delta-titanium hydride / r²SCAN / lattice constant a 4.413 Å [measured: a = 4.43 Å (δ hydride, face-centered cubic, stoichiometry close to TiH2)]
BaSnS2 in P21/c / r²SCAN / enthalpy of formation -1.51 eV/atom
antifluorite sodium sulfide / HSEsol / calculated electronic band gap 3.47 eV
Ba2B10O17 in P-1 / GGA-PBEsol (remark: it relaxed far from the starting structure) / cell volume per atom 10.8 Å³/atom [measured: volume = 10.64 Å³/atom (296 K, diffraction)]
B2 cobalt aluminide / revPBE+D3 / Co spin moment 0.00 μB
Cs2HgCl4 (cesium tetrachloromercurate) in Pnma / r²SCAN0 / calculated electronic band gap 5.39 eV
Heusler-type trimanganese silicide / revTPSS / lattice constant a 5.590 Å [measured: a = 5.72 Å (cubic AlFe3-type, powder, 300 K, X-ray diffraction)]
trirutile zinc tantalate / GGA-PBE / optical dielectric constant 5.56
rutile TiO2 in P42/mnm / AM05 / C33 496 GPa / C44 120 GPa / C66 225 GPa [measured: C33 = 480 GPa (rutile, 298 K), C44 = 124.43 GPa (rutile, single crystal, 298 K), C66 = 194 GPa (rutile, single crystal, 293 K)]
Cs2Hg3I8 in Cm / vdW-DF2 / cell volume per atom 50.7 Å³/atom [measured: volume = 45.23 Å³/atom (294 K, diffraction)]
kyawthuite (BiSbO4) in C2/c / r²SCAN / highest Γ-point phonon frequency including LO-TO splitting 777 cm^-1
perovskite samarium chromite / optB88-vdW / enthalpy of formation -3.06 eV/atom
Cr2O3 in R-3c / r²SCANh / Cr spin moment 2.40 μB [measured: ordered moment = 2.76 μB (for Cr, extrapolated to 0 K)]
CoCO3 (cobalt carbonate) in R-3c / BEEF-vdW / Co spin moment 2.54 μB
BaFeSi4O10 in P4/ncc / B3LYP / calculated electronic band gap 4.59 eV
VOCl (vanadium(III) oxychloride) in Pmmn / GGA-PBE / cell volume per atom 18.6 Å³/atom [measured: volume = 16.44 Å³/atom (diffraction)]